Simulation summary

r²SCAN run on Fe13Co3 (Pm-3m) finished: volume = 11 Å³/atom
r2SCAN+rVV10 run on Cs2Te3 (Cmc21, no. 36) finished: volume = 45 Å³/atom
r²SCAN run on Y5Pt3 (P63/mcm) finished: volume = 24 Å³/atom
r2SCAN+rVV10 run on AgBaLi3 (P21/m, no. 11) finished: volume = 27 Å³/atom
r²SCAN run on Sn2Cu2Ce (P4/nmm, no. 129) finished: volume = 21 Å³/atom
r²SCAN run on Mn4NbTi5 (P4/mmm, no. 123), no spin finished: volume = 14 Å³/atom
r²SCAN run on ReCeCaH6 (F-43m, no. 216) finished: volume = 11 Å³/atom
r²SCAN run on ReZr3Ba2F20 (P1, no. 1) finished: volume = 15 Å³/atom
HSE06+D3 run on Cd2SeS (P3m1) finished: volume = 26 Å³/atom
r²SCAN run on Ti2S3 (C2/m) finished: volume = 17 Å³/atom
PBEsol run on NbZrSrBaO6 (P4mm, no. 99) finished: volume = 14 Å³/atom
r2SCAN0 run on CdSr4Ba11O16 (I4/mmm, no. 139) finished: volume = 20 Å³/atom
r²SCAN run on delta′-Al3Li finished: volume = 16 Å³/atom
r²SCAN run on Nb4BaK3O12 (Im-3m, no. 229) finished: volume = 13 Å³/atom
r²SCAN run on Ir2Zr4N (Fd-3m, no. 227) finished: volume = 17 Å³/atom
r2SCAN+rVV10 run on Zr2O (P-31m, no. 162) finished: volume = 16 Å³/atom
r2SCAN+U run on Ni4MgO8 (Imm2, no. 44) finished: volume = 10 Å³/atom
r²SCAN run on HfRh2Si (Cmcm, no. 63) finished: volume = 15 Å³/atom
r2SCAN+rVV10 run on In16Ge15RuTe48 (P31m, no. 157) finished: volume = 32 Å³/atom
r²SCAN run on V26Nb13C26O (R-3, no. 148), no spin finished: volume = 11 Å³/atom
r²SCAN run on Y7Zr8TiN16 (P-1), no spin finished: volume = 13 Å³/atom
r2SCAN+rVV10 run on LaSi3N5 (P212121) finished: volume = 12 Å³/atom
r²SCAN run on HfTl2O3 (P21/m, no. 11) finished: volume = 20 Å³/atom
r2SCAN+U run on Li2NiSnO4 (P2/m) finished: volume = 10 Å³/atom
r2SCAN+rVV10 run on Sc2ZnS (Cmcm) finished: volume = 18 Å³/atom
r2SCAN+rVV10 run on ReSn7Ag16Te8S16 (Fmm2, no. 42) finished: volume = 26 Å³/atom
r2SCAN+rVV10 run on Gd2Zr2O7 (gadolinium zirconate) (Fd-3m, no. 227) finished: volume = 13 Å³/atom
r²SCAN run on Co6Ga19 (C2/m) finished: volume = 14 Å³/atom
r²SCAN run on SrNi2Ge (P63/mmc) finished: volume = 19 Å³/atom
r²SCAN run on ZrAu3 (Pmmn) finished: volume = 18 Å³/atom
r²SCAN run on marcasite iron disulfide finished: volume = 13 Å³/atom; vs expt.: volume 13.61 Å³/atom (diffraction)
r²SCAN run on Mn5Ge (Cmmm, no. 65) finished: volume = 14 Å³/atom